When ThPt2Si2 (space group I4/mmm) (-1.2% biaxial strain in the (100) plane) is calculated with r2SCAN, the lowest optical phonon at the zone centre (negative if imaginary) is 41.80 cm⁻¹.
When intermetallic Co3Ni2Pd (space group P-3m1) is calculated with rev-vdW-DF2, the volume is 11.5 Å³/atom.
We ran PBEsol on Ca2Y2CAs2 (space group P-6m2) (+4.5% [0001]/[1-100] shear strain) and found that its energy relative to the unstrained cell is 4.628 meV/atom and its shear stress is 1.295 GPa.
When SnZn4S3Se2 (space group R3m) is calculated with PET-MAD-S 1.6+D3(BJ) (machine-learned potential), the elastic constant C11 is 90.35 GPa, the elastic constant C12 is 41.36 GPa, the elastic constant C13 is 34.58 GPa, the elastic constant C33 is 114.0 GPa and the elastic constant C44 is -18.93 GPa.
We ran LDA on a nanosheet of iron bismuth selenide (FeBi2Se4) (under an in-plane biaxial strain of +1.5%) and found that its work function is 5.21 eV.
When iron cobalt nickel boride (Fe2CoNi3B6) (space group Amm2) (-1.5% equibiaxial strain in (010)) is calculated with PBEsol, the volume is 7.7 Å³/atom.
We ran MACE-MPA-0+D3(BJ) (machine-learned potential) on CaZn3O4 (space group Amm2) (+1% biaxial strain in the (010) plane) and found that its energy relative to the unstrained cell is 1.485 meV/atom and its mean in-plane stress, positive in tension is 1.707 GPa.
We ran PET-OMAD-S (machine-learned potential) on Pt10PbSnSi2 (space group Pmmm) (+1.8% shear strain between [100] and [010]) and found that its energy relative to the unstrained cell is 0.832 meV/atom and its shear stress is 0.932 GPa.
We ran Tersoff (force field) on ordered Si0.5Ge0.5 (space group Pmma) (+1% equibiaxial strain in (001)) and found that its lowest optical phonon at the zone centre (negative if imaginary) is 177.8 cm⁻¹.
We ran WC on zirconium tantalum carbide (ZrTa2C3) (space group C2/m) and found that its density of states within about 0.4 eV of the Fermi level is 0.286 states/eV per atom.
We ran PBEsol on ordered Ni2Si0.5Ge0.5 (space group P-6m2) and found that its volume is 11.0 Å³/atom.
When ordered Hg0.5Zn0.5S (space group R3m) is calculated with PBE, the bulk modulus is 58 GPa.
When strontium zinc oxide (SrZnO2) (space group Pnma) is calculated with PBE, the computed band gap is 2.11 eV. Experiment gives SrZnO2 (Pnma) a band gap of 3.95 eV (nanostructure, optical absorption edge).
When ordered Ta0.4Nb0.6N (space group Cm) (biaxially strained by +2% in the (001) plane, cell otherwise fixed) is calculated with PBE, the computed band gap is 0.00 eV.
When ordered Ga0.5Al0.5As (space group Cm) (-1% equibiaxial strain in (001)) is calculated with PBE0@PBE, the computed smallest direct gap is 2.307 eV.
We ran PBEsol on elpasolite K2NaAlF6 (+1% equibiaxial strain in (111)) and found that its energy relative to the unstrained cell is 0.746 meV/atom and its mean in-plane stress, positive in tension is 0.883 GPa.